| Formula | Space group | Case | Theory | Remark | Result | experiment |
|---|---|---|---|---|---|---|
| sodium niobate (NaNbO3) | R3c | - | PBE | - | volume 12.3 Å^3/atom | volume 11.93 Å³/atom (84 K, diffraction) |
| cupric oxide (CuO) | P4_2/mmc | - | PBE | - | lattice parameter a 2.944 Å; lattice parameter c 5.160 Å; density 5.907 g/cc; mean NN distance 1.957 Å; shortest bond length from O to its first coordination sphere 1.957 Å; largest O–ligand distance in the first coordination shell 1.957 Å | CuO (C2/c): density 6.5 g/cm³ (298 K) |
| indium(I) iodide (InI) | - | 2D sheet, +1% in-plane uniaxial strain perpendicular to the shortest lattice vector | GLLB-SC | - | CBM effective mass 0.25 m0 | - |
| GaAlBN3 | P3m1 | at p = 10 GPa | PBEsol | - | volume 8.9 Å^3/atom | - |
| lithium bismuthide (Li3Bi) | P6_3/mmc | - | PBEsol | - | VRH shear modulus G 21.42 GPa; modulus of elasticity (Hill average) 49.78 GPa; elastic stiffness coefficient c11 63.45 GPa; elastic stiffness coefficient c12 12.77 GPa; elastic stiffness coefficient c13 0.29 GPa | - |
| In2Ga2AlAs5 | Cm | +1.5% uniaxial strain along [001] | GFN1-xTB (tight binding) | - | applied uniaxial stress (σ > 0 for tension) 0.689 GPa | - |
| zinc selenide (ZnSe) | - | uniaxially strained by -1% along [111] | PBEsol | doubtful | average electronic part of the relative permittivity 7.423; mean long-wavelength refractive index 2.724 | unstrained ZnSe (F-43m): refractive index 2.4 (mean value); unstrained ZnSe (cubic, F-43m): electronic permittivity 5.9 |
| platinum (Pt) | - | at p = 5 GPa | AM05 | - | volume 14.7 Å^3/atom | Pt (Fm-3m) at ambient pressure: volume 15.09 Å³/atom (diffraction) |
| PtSi2C2Sn | Imm2 | +2% uniaxial strain along [100], other dimensions held | PET-OMat-S (machine-learned potential) | - | total energy per atom referenced to zero strain 5.191 meV/atom; applied uniaxial stress (σ > 0 for tension) 5.601 GPa | - |
| CrMoC2 | R-3m | ε_biax = +2% in the (0001) plane, all other strains zero | PBE | - | magnetic moment per atom 0.44 Bohr magnetons per atom | - |
| MoZrTaTe6 | - | 2D sheet | PBE | - | magnetic moment per atom 0.03 Bohr magnetons per atom | - |
| HVO2 | Cmcm | - | r2SCAN | - | density of states N(E) averaged over approximately EF ± 0.2 eV 0.430 states/eV per atom; spin polarization around the Fermi energy 100 %; largest atomic spin magnetic moment 1.893 Bohr magnetons | - |
| Cu2Br3I | P-6m2 | - | SevenNet-0 (machine-learned potential) | - | bulk modulus B 34 GPa | - |
| Sr2ZrTiO6 | Amm2 | - | SevenNet-l3i5+D3(BJ) (machine-learned potential) | - | lowest optical phonon frequency at Γ (imaginary shown as negative) 68.39 cm-1 | - |
| NaH6TeO6F | R3 | uniaxially strained by -1.6% along [0001] | PBE | - | lattice parameter a 6.162 Å; lattice parameter c 13.29 Å; density 3.098 g/cc; mean NN distance 1.203 Å; shortest bond length from F to its first coordination sphere 1.502 Å; largest F–ligand distance in the first coordination shell 1.502 Å | - |
| CdHgS2 | P3m1 | +1.5% biaxial strain in the (0001) plane, other dimensions held | Stillinger-Weber (force field) | without LO-TO splitting | highest Γ-point phonon frequency 360 cm-1 | - |
| TiSnS4 | Pc | +2.4% biaxial strain in the (001) plane | PBEsol | - | lattice parameter a 6.081 Å; unit-cell edge length b 6.457 Å; lattice parameter c 6.079 Å; density 4.166 g/cc; mean NN distance 2.445 Å; shortest bond length from Ti to its first coordination sphere 2.370 Å | - |
| WSiC2 | Cm | - | r2SCAN | - | lattice parameter a 14.35 Å; unit-cell edge length b 3.111 Å; lattice parameter c 6.409 Å; density 8.426 g/cc; mean NN distance 1.910 Å; lattice angle β of the conventional cell 102.7 deg | - |
| CdHgBr4 | P-4m2 | ε_biax = -1% in the (001) plane | PBE+D3 | - | computed smallest direct gap 1.691 eV | - |
| As4Se4BrClI2 | - | sheet | PBEsol | - | ionization potential (IP) 5.36 eV | - |
| Ti2AuCuSi4 | P-4m2 | - | PBE | - | density of states N(E) averaged over approximately EF ± 0.2 eV 0.470 states/eV per atom | - |
| PtPdS4 | - | sheet, -3% biaxial strain in its plane | PBE | doubtful | hole conductivity effective mass (directional harmonic mean) 2.242 m0 | - |
| ScInN2 | P3m1 | ε_biax = -1% in the (0001) plane | PBE | - | total energy per atom referenced to zero strain 2.115 meV/atom; average in-plane normal stress (+ tensile, − compressive) -2.242 GPa | - |
| SnSiO4 | P21 | - | PBE | - | lattice parameter a 5.295 Å; unit-cell edge length b 4.869 Å; lattice parameter c 7.740 Å; density 3.509 g/cc; mean NN distance 1.745 Å; lattice angle β of the conventional cell 90.05 deg | - |
| Ag2InGaS4 | I-4 | at p = 2 GPa | PBE | - | ΔV/V0 -3.233 % | - |
| Ni3Ag3Sn2 | Amm2 | ε_biax = -1% in the (001) plane | AM05 | - | density of states N(E) averaged over approximately EF ± 0.2 eV 0.582 states/eV per atom | - |
| Al2SnO5 | Pnma | - | PBEsol | - | computed smallest direct gap 2.561 eV | - |
| ScTiInC | P-6m2 | +5.4% shear strain between [0001] and [11-20] | LAK | - | density of states N(E) averaged over approximately EF ± 0.2 eV 0.526 states/eV per atom | - |
| KAsCO | R3m | - | LAK | doubtful: it includes the strain energy of another functional's geometry | formation energy -0.61 eV per atom | - |
| PZT 50/50 (Pb2ZrTiO6) | P4/mmm | - | PBEsol | - | VRH shear modulus G 89.33 GPa; modulus of elasticity (Hill average) 229.8 GPa; elastic stiffness coefficient c11 298.3 GPa; elastic stiffness coefficient c12 136.2 GPa; elastic stiffness coefficient c13 106.7 GPa | PbZr0.5Ti0.5O3 (alloy): shear modulus 30 GPa (ceramic, sample possibly porous) |
| GaAl3P4 | Cm | - | r2SCAN | - | formation energy -0.69 eV per atom | - |
| VPtSe4 | P2/m | at p = 1 GPa | PBE+D3(BJ) | - | magnetic moment per atom 0.21 Bohr magnetons per atom | - |